{"formula": "Cu2Sb-type Mn2Sb", "case": "-2.4% biaxial strain in the (001) plane, other dimensions held", "xc": "DFT-LDA", "net moment [μB per atom]": 0.00, "experiment": "unstrained Mn2Sb (P4/nmm): saturation moment per atom = 0.553 μB (polycrystal, SQUID magnetometry)"}
{"formula": "Mn4Se3Te", "sg": "Pmm2", "case": "-3.6% uniaxial strain along [100]", "xc": "DFT (PBE)", "net moment [μB per atom]": 0.00}
{"formula": "B2 TiCo", "sg": "Pm-3m", "xc": "DFT (PBEsol)", "net moment [μB per atom]": 0.35}
{"formula": "IrCoNiAl3", "sg": "P4mm, no. 99", "xc": "DFT (PBEsol)", "net moment [μB per atom]": 0.08}
{"formula": "MnFePt6", "sg": "P4/mmm", "case": "+1.6% biaxial strain in the (100) plane", "xc": "SCAN", "net moment [μB per atom]": 1.16}
{"formula": "Gd2NiAs2", "sg": "P63/mmc, no. 194", "xc": "PBE+U", "net moment [μB per atom]": 2.84}
{"formula": "Ti4Ru5Ni", "sg": "P4/mmm, no. 123", "xc": "optB88-vdW", "net moment [μB per atom]": 0.05}
{"formula": "Na2Co2C3O9", "sg": "Amm2", "xc": "PBE+U", "net moment [μB per atom]": 0.00}